PBE+D3(BJ) gives BiSbAs2Cl2 (P-6m2) a D(E) averaged from about 0.2 eV below to about 0.2 eV above EF of 0.521 states/eV per atom.
LDA gives intermetallic RhCuAl4 (P4/mmm) (at 9 GPa) a D(E) averaged from about 0.2 eV below to about 0.2 eV above EF of 0.433 states/eV per atom.
PBE+D3(BJ) predicts that RhP4 (Immm) has a mass density of 5.142 g cm⁻³, an average nearest-neighbor distance of 2.338 Å, a unit-cell parameter a of 3.117 Å, a unit-cell edge length b of 4.828 Å, a c lattice constant of 9.733 Å and an average of the 8 shortest interatomic distances from the Rh site of 2.510 Å.
GGA-PBEsol predicts that cesium palladium fluoride (Cs2PdF6) (Fm-3m) has a volume per atom of 20.0 Å3/atom. As measured, Cs2PdF6 (Fm-3m) has a volume of 20.25 Å³/atom (diffraction).
GGA-PBE predicts that hafnium zirconium tantalum oxide (HfZrTaO6) (P3m1) has a D(E) averaged from about 0.2 eV below to about 0.2 eV above EF of 0.688 states/eV per atom.
PBE+SOC gives a sheet of TiSTe (+3% biaxial strain in its plane) an elastic strain energy of 13.45 meV per atom and a mean in-plane stress (σxx + σyy)/2 (negative in compression) of 1.964 N/m.
GGA-PBEsol gives NbTi3Si2Ge2 (Pmm2) (+0.8% biaxial strain in the (001) plane) a volume per atom of 15.5 Å3/atom.
PBE0@PBE gives Hf3N8Si3 (R3) (on the lattice of Hf3Ge3N8) a calculated min. direct gap of 3.951 eV.
PBE+D3(BJ) gives B32 InNa a lowest zone-center optical phonon frequency (negative if imaginary) of 107.0 1/cm.
GGA-PBEsol gives HfO8SiTi2 (Pmmm) (at 7.5 GPa) an effective mass of electrons of 0.94 m0.
rSCAN predicts that yttrium phosphide (YP2) (P6/mmm) has a volume per atom of 18.6 Å3/atom.
MACE-MPA-0 (machine-learned potential) predicts that bismuth titanium aluminum oxide (Bi2TiAlO6) (P4/mmm) has a volume per atom of 11.8 Å3/atom.
HSE06@PBE gives Ge3Si3N8 (P-6) (+2% biaxial strain in the (0001) plane, other dimensions held) a calculated min. direct gap of 4.224 eV.
GGA-PBE predicts that lanthanum yttrium oxide (P3m1) (-0.5% biaxial strain in the (10-10) plane) has a calculated min. direct gap of 4.432 eV.
GGA-PBE predicts that GeSiN2O (P21) (-1.2% biaxial strain in the (001) plane) (remark: doubtful) has a reciprocal of the direction-averaged inverse hole effective mass of 1.870 m0.
r2SCAN+D3(BJ) gives SeSnTeZn (P-6m2) a unit-cell parameter a of 4.196 Å, a c lattice constant of 18.05 Å, a mass density of 4.715 g cm⁻³ and an average nearest-neighbor distance of 2.646 Å.
GGA-PBEsol gives orthorhombic perovskite scandium aluminate (+3% uniaxial strain along [001]) (remark: doubtful: the differences between the cells may be largely numerical noise or rounding) an effective mass of electrons of 2.53 m0.
SCAN predicts that zirconium beryllium silicide (ZrBeSi) (P63/mmc) (-3% biaxial strain in the (11-20) plane) (remark: without LO-TO splitting) has an ω_max(Γ) of 719 1/cm.
HSE06@PBE gives Be2C (Fm-3m) (+1.5% uniaxial strain along [110]) a calculated energy gap of 1.80 eV.
GGA-PBE gives tantalum niobium oxide (TaNbO5) (Cm) a volume per atom of 14.2 Å3/atom.
WC gives intermetallic Fe4PtNi2 (R-3m) (on the lattice of Fe4CoNi2) a D(E) averaged from about 0.2 eV below to about 0.2 eV above EF of 1.118 states/eV per atom, a spin polarization near EF of -62.27 % and a maximum local spin moment of 2.689 μB.
HSE gives calcite-type scandium borate (on the lattice of InBO3) a calculated min. direct gap of 6.073 eV.
MACE-MPA-0 (machine-learned potential) gives indium gallium sulfide (InGaS3) (R-3) (-0.75% uniaxial strain along [0001]) a volume per atom of 20.6 Å3/atom.
GFN1-xTB (tight binding) gives hcp Rh (P63/mmc) a lowest zone-center optical phonon frequency (negative if imaginary) of 91.73 1/cm.